{"formula": "ZrTiSe4", "sg": "P2/m", "case": "+1.2% biaxial strain in the (100) plane", "xc": "r2SCAN+D3(BJ)", "a-axis lattice constant [Å]": 6.043, "lattice constant b [Å]": 3.715, "lattice constant c [Å]": 6.437, "ρ_calc [g/cc]": 5.229, "⟨dNN⟩ [Å]": 2.599, "minimum distance from Zr to its nearest neighbors [Å]": 2.677}
{"formula": "ordered Al₀.₅Ga₀.₅N", "sg": "P3m1", "xc": "DFT (PBE)", "a-axis lattice constant [Å]": 3.172, "lattice constant c [Å]": 5.143, "ρ_calc [g/cc]": 4.621, "⟨dNN⟩ [Å]": 1.922}
{"formula": "V₆AlSb", "sg": "P-6m2", "case": "7.5 GPa", "xc": "r2SCAN meta-GGA", "a-axis lattice constant [Å]": 5.440, "lattice constant c [Å]": 4.376, "ρ_calc [g/cc]": 6.728, "⟨dNN⟩ [Å]": 2.593, "⟨d⟩ from the V site to its 12 NNs [Å]": 2.700}
{"formula": "AlVN₂H", "sg": "P-6m2", "xc": "DFT (PBEsol)", "a-axis lattice constant [Å]": 2.908, "lattice constant c [Å]": 6.003, "ρ_calc [g/cc]": 4.038, "⟨dNN⟩ [Å]": 1.822, "minimum distance from V to its nearest neighbors [Å]": 2.031, "longest V bond length in the first coordination shell [Å]": 2.031}
{"formula": "TiTaRu₂", "sg": "P4/mmm", "case": "-1% [001] uniaxial strain", "xc": "DFT (PBEsol)", "a-axis lattice constant [Å]": 3.087, "lattice constant c [Å]": 6.192, "ρ_calc [g/cc]": 12.12, "⟨dNN⟩ [Å]": 2.662, "minimum distance from Ti to its nearest neighbors [Å]": 2.647, "longest Ti bond length in the first coordination shell [Å]": 2.647}
{"formula": "Ag6ZnSi", "sg": "Pmm2", "case": "+1.5% biaxial strain in the (001) plane", "xc": "DFT (PBE)", "a-axis lattice constant [Å]": 2.995, "lattice constant b [Å]": 9.277, "lattice constant c [Å]": 5.002, "ρ_calc [g/cc]": 8.851, "⟨dNN⟩ [Å]": 2.797, "minimum distance from Zn to its nearest neighbors [Å]": 2.767}
{"formula": "fluorite hafnium oxide", "case": "3 GPa", "observed": "HfO2 (cubic, Fm-3m) at ambient pressure: density 10.43 g/cm³; HfO2 (fluorite, Fm-3m) at ambient pressure: a = 5.12 Å", "xc": "DFT (PBE)", "a-axis lattice constant [Å]": 5.063, "ρ_calc [g/cc]": 10.77, "⟨dNN⟩ [Å]": 2.192, "⟨d⟩ from the Hf site to its 8 NNs [Å]": 2.192}
{"formula": "Ta2AsP", "sg": "P-6m2", "case": "P-6m2 order with 25% unlike pairs", "xc": "DFT (PBE)", "a-axis lattice constant [Å]": 3.367, "lattice constant c [Å]": 6.826, "ρ_calc [g/cc]": 11.59, "⟨dNN⟩ [Å]": 2.563}
{"formula": "CuAu-ordered GaInSb2", "sg": "P-4m2", "case": "at 1.5 GPa", "xc": "r2SCAN meta-GGA", "a-axis lattice constant [Å]": 4.435, "lattice constant c [Å]": 6.309, "ρ_calc [g/cc]": 5.728, "⟨dNN⟩ [Å]": 2.691, "⟨d⟩ from the Sb site to its 4 NNs [Å]": 2.723}
{"formula": "BaMnAu₂", "sg": "P4/mmm", "case": "(110) plane strained biaxially by +0.5%", "xc": "DFT (PBEsol)", "a-axis lattice constant [Å]": 3.432, "lattice constant c [Å]": 7.524, "ρ_calc [g/cc]": 10.98, "⟨dNN⟩ [Å]": 2.939, "minimum distance from Au to its nearest neighbors [Å]": 2.793, "longest Au bond length in the first coordination shell [Å]": 2.812}
{"formula": "ScRu3Fe3P4", "sg": "P-6m2", "xc": "DFT (PBE)", "a-axis lattice constant [Å]": 6.844, "lattice constant c [Å]": 3.477}
{"formula": "Ga4TeSe2S", "sg": "P3m1", "case": "P3m1 order with 0% unlike pairs", "xc": "PBE+D3(BJ)", "a-axis lattice constant [Å]": 3.816, "lattice constant c [Å]": 15.99, "ρ_calc [g/cc]": 4.911, "⟨dNN⟩ [Å]": 2.472}
{"formula": "Fe2CoNi", "sg": "Pmmm", "case": "+3% biaxial strain in the (100) plane", "xc": "DFT (PBEsol)", "a-axis lattice constant [Å]": 2.429, "lattice constant b [Å]": 3.582, "lattice constant c [Å]": 5.145, "ρ_calc [g/cc]": 8.506, "⟨dNN⟩ [Å]": 2.429, "minimum distance from Ni to its nearest neighbors [Å]": 2.429}
{"formula": "AuCrO₂", "sg": "C2/m", "xc": "DFT (PBEsol)", "a-axis lattice constant [Å]": 5.019, "lattice constant b [Å]": 2.979, "lattice constant c [Å]": 6.397, "ρ_calc [g/cc]": 10.07, "⟨dNN⟩ [Å]": 2.003, "lattice parameter β (conventional cell) [degrees]": 104.4}
{"formula": "RuZrMo4N6", "sg": "P3m1", "xc": "DFT (PBE)", "a-axis lattice constant [Å]": 2.907, "lattice constant c [Å]": 17.05, "ρ_calc [g/cc]": 8.788, "⟨dNN⟩ [Å]": 2.155, "minimum distance from Ru to its nearest neighbors [Å]": 2.079, "longest Ru bond length in the first coordination shell [Å]": 2.257}
{"formula": "WMo", "sg": "Cmmm", "case": "+2% biaxial strain in the (001) plane", "xc": "DFT (PBE)", "a-axis lattice constant [Å]": 3.236, "lattice constant b [Å]": 4.582, "lattice constant c [Å]": 13.22, "ρ_calc [g/cc]": 14.23, "⟨dNN⟩ [Å]": 2.729, "minimum distance from Mo to its nearest neighbors [Å]": 2.721}
{"formula": "HfTi3Si4", "sg": "Pm", "case": "Pm order with 40% unlike pairs", "xc": "DFT (PBEsol)", "a-axis lattice constant [Å]": 6.566, "lattice constant b [Å]": 3.654, "lattice constant c [Å]": 10.06, "ρ_calc [g/cc]": 5.976, "⟨dNN⟩ [Å]": 2.491}
{"formula": "KCuVN₂", "sg": "P-4m2", "xc": "DFT (PBEsol)", "a-axis lattice constant [Å]": 3.491, "lattice constant c [Å]": 6.144, "ρ_calc [g/cc]": 4.028, "⟨dNN⟩ [Å]": 2.133, "minimum distance from V to its nearest neighbors [Å]": 1.975, "longest V bond length in the first coordination shell [Å]": 1.975}
{"formula": "Mg₃B₅C", "sg": "Amm2", "case": "(010) plane strained biaxially by +1.2%", "xc": "DFT (PBE)", "a-axis lattice constant [Å]": 3.557, "lattice constant b [Å]": 2.998, "lattice constant c [Å]": 15.88, "ρ_calc [g/cc]": 2.725, "⟨dNN⟩ [Å]": 1.972, "minimum distance from B to its nearest neighbors [Å]": 1.672}
{"formula": "Zr₃Ge₃N₈", "sg": "Imm2", "case": "+1% [001] uniaxial strain", "xc": "DFT (PBE)", "a-axis lattice constant [Å]": 5.999, "lattice constant b [Å]": 6.296, "lattice constant c [Å]": 9.315, "ρ_calc [g/cc]": 5.698, "⟨dNN⟩ [Å]": 1.985, "minimum distance from Zr to its nearest neighbors [Å]": 2.052}
{"formula": "carbon dioxide", "sg": "P6₂22", "case": "6 GPa", "observed": "CO2 (solid, Pa-3) at ambient pressure: density 1.594 g/cm³ (173 K)", "xc": "r2SCAN meta-GGA", "a-axis lattice constant [Å]": 4.209, "lattice constant c [Å]": 4.603, "ρ_calc [g/cc]": 3.104, "⟨dNN⟩ [Å]": 1.376, "minimum distance from C to its nearest neighbors [Å]": 1.376, "longest C bond length in the first coordination shell [Å]": 1.376}
{"formula": "CdZn₃S₃Se", "sg": "Cm", "case": "(001) plane strained biaxially by +1.6%", "xc": "DFT (PBE)", "a-axis lattice constant [Å]": 15.01, "lattice constant b [Å]": 4.034, "lattice constant c [Å]": 6.859, "ρ_calc [g/cc]": 4.410, "⟨dNN⟩ [Å]": 2.404, "minimum distance from Se to its nearest neighbors [Å]": 2.502}
{"formula": "1T-tantalum diselenide", "sg": "P-3m1", "case": "(0001) plane strained biaxially by +2%", "observed": "unstrained TaSe2 (1T, P-3m1): density 8.569 g/cm³; unstrained TaSe2 (P-3m1): a = 3.475, c = 6.278 Å (powder XRD)", "xc": "rev-vdW-DF2", "a-axis lattice constant [Å]": 3.539, "lattice constant c [Å]": 6.198, "ρ_calc [g/cc]": 8.373, "⟨dNN⟩ [Å]": 2.617, "minimum distance from Ta to its nearest neighbors [Å]": 2.617, "longest Ta bond length in the first coordination shell [Å]": 2.617}
{"formula": "Na₃LiZn₂S₄", "sg": "Imm2", "case": "+2.4% [100] uniaxial strain", "xc": "r2SCAN meta-GGA", "a-axis lattice constant [Å]": 3.988, "lattice constant b [Å]": 8.525, "lattice constant c [Å]": 11.72, "ρ_calc [g/cc]": 2.791, "⟨dNN⟩ [Å]": 2.483, "minimum distance from Li to its nearest neighbors [Å]": 2.307}